First-principles data

compound & space group & system & functional & remark & result & measured \\
\hline
BeZnO$_2$ & Pmn2$_1$ & - & PBEsol & - & energy of formation -2.08 eV/atom & - \\
(110) α-tin(II) sulfide surface & Pnma & 7.6 Å film & PBE & - & surface energy 0.28 J/m2 & - \\
(100) ZrOSe surface & P4/nmm & 9.1 Å film & PBEsol & - & electron affinity 4.16 eV & - \\
(11-20) GaAlAsSb surface & P3m1 & 8.4 Å film & rSCAN & - & electron affinity 3.92 eV & - \\
Hf$_2$ZrCN$_2$ & Pm & - & optB88-vdW & - & density of states within about 0.4 eV of the Fermi level 0.267 states/eV per atom & - \\
Al$_3$GaN$_4$ & Pm & - & LDA & - & theoretical band gap 3.72 eV & Al0.75Ga0.25N (alloy, wurtzite, P63mc): band gap = 5.25 eV (film, 300 K, deep-UV photoluminescence) \\
antiperovskite Ca$_3$PbO & - & - & LDA & - & volume 21.3 Å³/atom & volume = 22.77 Å³/atom (diffraction) \\
(100) Ti$_3$MoN$_2$ surface & Imm2 & 8.3 Å film & r2SCAN & - & surface energy 1.98 J/m2 & - \\
Pb$_5$Se$_4$Te & C2/m & - & PBEsol & doubtful: the gap is so narrow that the bands may be inverted & hole mass (harmonic mean over directions) 0.089 m_e & - \\
ZrTi$_2$N$_3$ & P-3m1 & - & PBEsol & - & lattice constant a 3.061 Å; lattice constant c 7.487 Å & - \\
(100) SnBi surface & I-4m2 & 12.4 Å film & LDA & - & surface energy 0.38 J/m2 & - \\
PbF$_4$ (lead tetrafluoride) & I4/mmm & freestanding sheet, 1 layer & PET-OMAD-S+D3(BJ) (machine-learned potential) & - & cleavage energy 0.26 J/m2 & - \\
Sr$_2$SnS$_4$ & Ama2 & neutral vacancy on the Sn sublattice, 28-atom cell, from the pure elements & LDA & doubtful: it includes the strain energy of another functional's geometry & defect formation energy 3.77 eV & - \\
β-magnesium dichloride & - & freestanding sheet, 3 layers & LDA & - & electron affinity 2.98 eV & - \\
half-Heusler ZrCoSb & F-43m & S-for-Sb substitution, 1 in 8 & PBE & doubtful: it includes the strain energy of another functional's geometry & substitution energy 0.81 eV & - \\
(11-20) TiAlN$_2$ surface & P3m1 & 6.3 Å film & PBEsol & - & theoretical band gap 0.39 eV & - \\
Cd$_4$SeS$_3$ & P-43m & - & LDA & - & bulk modulus 62 GPa & - \\
ZnScGaO4 & R3m & neutral Ga vacancy, 28-atom cell & PBEsol & - & net spin moment of the cell 3.001 μB; largest spin moment on one atom 0.288 μB & - \\
(110) HfTaC$_2$ surface & P4/mmm & 6.8 Å film & PBE & - & work function 3.33 eV & - \\
RuCoNiCu & I-4m2 & (100) surface, 3.6 Å film & PBEsol & doubtful: the gap is so narrow that the bands may be crossed or inverted & theoretical smallest direct gap 0.097 eV & - \\
cubic spinel zinc indate & - & - & r2SCAN & - & mean electron mass 0.21 m_e & - \\
SnC & P63mc & (10-10) surface, 12.3 Å film, hydrogen-capped & PBEsol & - & ionization energy 4.44 eV & - \\
BiSb3Se4Te2 & Pm & - & PBE+D3(BJ) & - & volume 28.5 Å³/atom & - \\
WZ aluminum arsenide & - & P-for-As substitution, 1 in 24 & r2SCAN & - & lattice constant a 3.999 Å; lattice constant c 6.578 Å; mean distance from the doped site to its 4 nearest neighbours 2.394 Å; change in volume per atom -0.452 % & - \\
HfZrSe$_4$ & C2/m & freestanding sheet, 1 layer & rev-vdW-DF2 & - & electron affinity 5.29 eV & - \\
Al2MnCu & P4/mmm & (110) surface, 7.9 Å film & PBEsol & - & net moment 0.62 μB/atom & - \\
GeSiN$_2$O & - & (100) thin film, about 10 Å thick (on the ordered crystal's own axes), with As for the outermost N & PBEsol & - & ionization energy 5.32 eV & - \\
beta-Si3N4 & P63/m & (0001) surface, 4.4 Å film & PBEsol & doubtful: it includes the strain energy of another functional's geometry & surface energy 3.04 J/m2 & Si3N4 (phase not stated): mean surface energy = 1.8 J/m² (clean powder) \\
L10 NiFe & P4/mmm & (101) surface, 16.5 Å film & PBE & - & density of states within about 0.2 eV of the Fermi level 0.776 states/eV per atom; spin polarisation near the Fermi level -55.84 %; largest spin moment on one atom 2.823 μB & - \\
SnGe$_4$SeTe$_4$ & Cm & neutral Sn on the Ge site (site 1 of 4), 30-atom cell & r²SCAN+rVV10 & - & mean outward shift of the defect site's first shell of neighbours 0.083 Å; largest shift of a host atom 0.117 Å & - \\
CdZnTe2 & P1 & neutral Zn vacancy (site 1 of 2), 32-atom cell, from the pure elements & PBE & doubtful: it includes the strain energy of another functional's geometry & defect formation energy 2.02 eV & - \\
HfSnS4 & C2/m & sheet, 2 layers & PBE & - & theoretical smallest direct gap 0.833 eV & - \\